Calculated properties

compound  space group  system  theory  result  experimental value
hexagonal AlCWZr  P63mc, no. 186  -  PBEsol  stiffness matrix element C33 303.4 GPa; stiffness matrix element C44 137.7 GPa; isotropic Poisson ratio (VRH) 0.227; vL (polycrystal) 6.097 km/s; transverse elastic wave velocity in the polycrystal 3.623 km/s; Debye characteristic temperature from elastic data 487.7 K  -
tetragonal O2Os  P42/mnm, no. 136  at 5 gigapascals  PBEsol  stiffness matrix element C33 732.9 GPa; stiffness matrix element C44 101.4 GPa; isotropic Poisson ratio (VRH) 0.382  -
tetragonal BaIr2P2  I4/mmm, no. 139  -  PBEsol  stiffness matrix element C33 128.0 GPa; stiffness matrix element C44 31.10 GPa; isotropic Poisson ratio (VRH) 0.283; vL (polycrystal) 4.307 km/s; transverse elastic wave velocity in the polycrystal 2.369 km/s; Debye characteristic temperature from elastic data 292.4 K  Debye temperature 292 K (ThCr2Si2-type tetragonal, ceramic, calorimetric, low-temperature specific heat)
rhombohedral CCaN2  R-3m, no. 166  -  PBEsol  stiffness matrix element C33 211.1 GPa; stiffness matrix element C44 6.50 GPa; isotropic Poisson ratio (VRH) 0.382  -
rhombohedral RbS2Y  R-3m, no. 166  -  PBEsol  stiffness matrix element C33 83.51 GPa; stiffness matrix element C44 28.26 GPa; isotropic Poisson ratio (VRH) 0.243; vL (polycrystal) 4.761 km/s; transverse elastic wave velocity in the polycrystal 2.773 km/s; Debye characteristic temperature from elastic data 307.6 K  -
trigonal GaIn2N3  P-3m1, no. 164  -  PBEsol  stiffness matrix element C33 387.1 GPa; stiffness matrix element C44 102.7 GPa; isotropic Poisson ratio (VRH) 0.288; vL (polycrystal) 6.213 km/s; transverse elastic wave velocity in the polycrystal 3.387 km/s; Debye characteristic temperature from elastic data 498.0 K  -
rhombohedral NaSe2Y  R-3m, no. 166  -  PBEsol  stiffness matrix element C33 58.20 GPa; stiffness matrix element C44 23.36 GPa; isotropic Poisson ratio (VRH) 0.236; vL (polycrystal) 4.131 km/s; transverse elastic wave velocity in the polycrystal 2.429 km/s; Debye characteristic temperature from elastic data 274.2 K  -
trigonal MoNbP3Ta  P3m1, no. 156  -  r2SCAN  stiffness matrix element C33 440.0 GPa; stiffness matrix element C44 188.9 GPa; direction-averaged Drude plasma frequency 3.378 eV; bare in-plane plasma frequency ωp,ab 3.451 eV; bare c-axis plasma frequency ωp,c 3.225 eV; orientationally averaged ρλ figure of merit 18.99 10⁻¹⁶ Ω m²  -